Simulation summary

r2SCAN predicts that IrPdGe₂ (space group Pmn2₁) has a cell volume per atom of 15.8 Å³ per atom. PBEsol predicts that bct tin (space group I4/mmm) has a cell volume per atom of 26.3 Å³ per atom. Experiment gives Sn (I4/mmm) a volume of 29.51 Å³/atom (diffraction). PET-MAD-S 1.6+D3(BJ) (machine-learned potential) predicts that AlSCl (space group P3m1) has a cell volume per atom of 23.0 Å³ per atom. PBEsol predicts that Cr₇NiMo₈B₈ (space group Cm) has a cell volume per atom of 10.5 Å³ per atom. PBEsol predicts that Ti3Fe2Ru4Si3 (space group Imm2) has a cell volume per atom of 12.5 Å³ per atom. r2SCAN+D3(BJ) gives magnesium tungstate (MgWO₄) (space group C2/c) a cell volume per atom of 11.7 Å³ per atom. Experiment gives MgWO4 (P2/c) a volume of 11.00 Å³/atom (diffraction). MACE-MPA-0 (machine-learned potential) predicts that Ca3ZrPd4 (space group P4/mmm) has a cell volume per atom of 21.4 Å³ per atom. SevenNet-0 (machine-learned potential) predicts that gupeiite (triiron silicide) has a cell volume per atom of 11.0 Å³ per atom. Experiment gives Fe3Si (Fm-3m) a volume of 11.24 Å³/atom (diffraction). PBEsol predicts that cadmium orthosilicate (Cd₂SiO₄) (space group Fddd) has a cell volume per atom of 12.5 Å³ per atom. PET-OMAD-S (machine-learned potential) gives Nb₅Mo (space group Cmmm) a cell volume per atom of 17.1 Å³ per atom. PET-MAD-S 1.6+D3(BJ) (machine-learned potential) gives SrBiSe₂F (space group P4/nmm) a cell volume per atom of 24.8 Å³ per atom. PBEsol predicts that TaWMo₂ (space group Immm) has a cell volume per atom of 15.9 Å³ per atom. PET-MAD-S 1.6 (machine-learned potential) predicts that TaNiP (space group Pnma) has a cell volume per atom of 12.7 Å³ per atom. PBEsol predicts that Y₈FeSb₃Te₃Se (space group R3̄m) has a cell volume per atom of 27.3 Å³ per atom. r2SCAN+D3(BJ) gives VMo₂ (space group Cmcm) a cell volume per atom of 14.6 Å³ per atom. r2SCAN predicts that ScAg₃As₂O₈ (space group C2/m) has a cell volume per atom of 13.4 Å³ per atom. MACE-MPA-0 (machine-learned potential) gives Ti₅Si (space group R32) a cell volume per atom of 16.0 Å³ per atom. r2SCAN gives Ta5Al (space group P2/m) a cell volume per atom of 17.7 Å³ per atom. HSE06 gives Cr6N2AsP (space group I-42m) (remark: doubtful) a cell volume per atom of 11.5 Å³ per atom. PET-OMat-S (machine-learned potential) predicts that Ge₃C (space group Imm2) has a cell volume per atom of 18.0 Å³ per atom. PET-OMat-S (machine-learned potential) predicts that PdNiGeSi (space group Pmn2₁) has a cell volume per atom of 14.4 Å³ per atom. PET-MAD-S 1.6 (machine-learned potential) gives VW₃CN₃ (space group P3m1) a cell volume per atom of 9.9 Å³ per atom. PBEsol predicts that ScV₃Ir₁₂ (space group Im3̄m) has a cell volume per atom of 13.9 Å³ per atom. LDA predicts that Cu₂SbPS₆ (space group Cm) has a cell volume per atom of 19.5 Å³ per atom.